First-principles data

Fe2CoMn (P4/mmm, tetragonal) by PET-OMat-S (machine-learned potential) => formation energy 0.03 eV per atom
TaNbCo6 (P4/mmm, tetragonal) by PBE => formation energy -0.21 eV per atom
K2CuGaCl6 (Fm-3m, cubic) by SevenNet-0 (machine-learned potential) => formation energy -1.37 eV per atom
beta-Si3N4 (P63/m) by PET-MAD-S 1.6+D3(BJ) (machine-learned potential) => formation energy -1.36 eV per atom; vs experimental value: formation enthalpy = -828 kJ/mol (powder, 298.15 K, fluorine combustion calorimetry)